First-principles data

HfSnPtS6 (P3m1) by rVV10 => elastic constant C13 17.92 GPa, elastic constant C33 37.00 GPa, elastic constant C44 11.83 GPa, polycrystalline Poisson's ratio ν (Hill average) 0.249
BaMg2As2 (I4/mmm, #139) by DFT-r2SCAN => V/N 26 Å³/atom
BAl3Sb4 (R3m, #160), P = 1 GPa by DFT-r2SCAN => density of electronic states g(E) within roughly 0.2 eV on either side of the Fermi level 0.028 states/eV per atom
CsK3H4 (I4/mmm, #139), (001)-plane biaxial strain: +0.8% by DFT (LDA) => ΔE vs. the undeformed cell 0.297 meV/atom, average in-plane stress (σ_xx + σ_yy)/2 (tensile > 0) 0.299 GPa
Li2ThGeSe3S (Pm) by DFT-r2SCAN => ΔH_f -1.3 eV/atom
Cu3N (Pm-3m) by MACE-MPA-0 (machine-learned potential) (remark: without LO-TO splitting) => ω_max(Γ) 588 cm-1; vs experiment: Cu3N (cubic anti-ReO3, Pm-3m): highest zone-centre phonon = 629.1 cm⁻¹ (film, FTIR reflectivity and transmissivity)
Zr6In2N (Fm-3m) by DFT-PBEsol => V/N 20 Å³/atom
CaPb3Ga4O10 (P1) by GW (G₀W₀@r2SCAN) => calculated E_g (direct) 2.945 eV
GaIn3As4 (P-3m1, #164), +4.5% [1-100]/[0001] shear strain by DFT-HSE06 (remark: doubtful) => density of electronic states g(E) within roughly 0.2 eV on either side of the Fermi level 0.324 states/eV per atom
NbMoSeTe3 (P3m1, #156), (0001)-plane biaxial strain: +1.5% by rVV10 (remark: doubtful: two programs disagree under rVV10) => net spin moment 0.1 μ_B/atom
strontium dioxide (SrO2) (Immm, #71), uniaxially strained by -1% along [100] by DD-r2SCANH => calculated VBM–CBM gap 5.9 eV
PbCdSe2 (R-3m, #166), uniaxially strained by +2% along [0001] by DFT-r2SCAN => cell length a 4.167 Å, c 20.97 Å, ρ 7.544 g/cc, mean distance to the closest neighbouring atom 2.926 Å, shortest Pb–X distance (X in the first shell) 3.078 Å, longest Pb bond length in the first coordination shell 3.078 Å
GeSi7 (P-4m2), +4.5% biaxial strain in the (001) plane by DFT-r2SCAN => ΔE vs. the undeformed cell 42.45 meV/atom, average in-plane stress (σ_xx + σ_yy)/2 (tensile > 0) 6.885 GPa
SrCu2SiAs (I4mm, #107), in the SrPd2SiAs lattice by DFT (LDA) => density of electronic states g(E) within roughly 0.2 eV on either side of the Fermi level 0.269 states/eV per atom
CdHfN2 (P3m1, #156) by DFT (LDA) => ΔH_f -1.1 eV/atom
Sr4N2HI (R-3m, #166) by HLE16 => m_e* 1.12 m0
CaMgSn2O6 (R3) by MACE-MPA-0 (machine-learned potential) => V/N 13 Å³/atom
AuNiO2 (P63/mmc, #194), in the AuRhO2 lattice by DFT-HSE06 => net spin moment 0.3 μ_B/atom
FrPtF6 (R-3m, #166), (0001) in-plane biaxial strain of +2%, no out-of-plane cell relaxation by DFT-r2SCAN => mean distance to the closest neighbouring atom 2.078 Å, shortest F–X distance (X in the first shell) 1.900 Å, longest F bond length in the first coordination shell 1.900 Å
4H-germanium, ε = -2.4% along [11-20], all other strain components zero by DFT-PBEsol => min. optical phonon freq. at Γ (imag. as negative) 45.43 cm-1
Pb4SSe2Te (R3m, #160) by mBEEF => calculated E_g (direct) 0.842 eV
Al4Sb3As (R-3m, #166), P = 3 GPa by r2SCAN+SOC => density of electronic states g(E) within roughly 0.2 eV on either side of the Fermi level 0.384 states/eV per atom
CaNi2Cd (R-3m, #166), in the BaNi2Cd lattice by DFT-PBEsol => density of electronic states g(E) within roughly 0.2 eV on either side of the Fermi level 0.681 states/eV per atom, average Fermi velocity 4.224 10⁵ m/s
rock-salt indium(II) selenide (Fm-3m, #225), (001) in-plane biaxial strain of +2.25%, no out-of-plane cell relaxation by optB88-vdW => min. optical phonon freq. at Γ (imag. as negative) 67.06 cm-1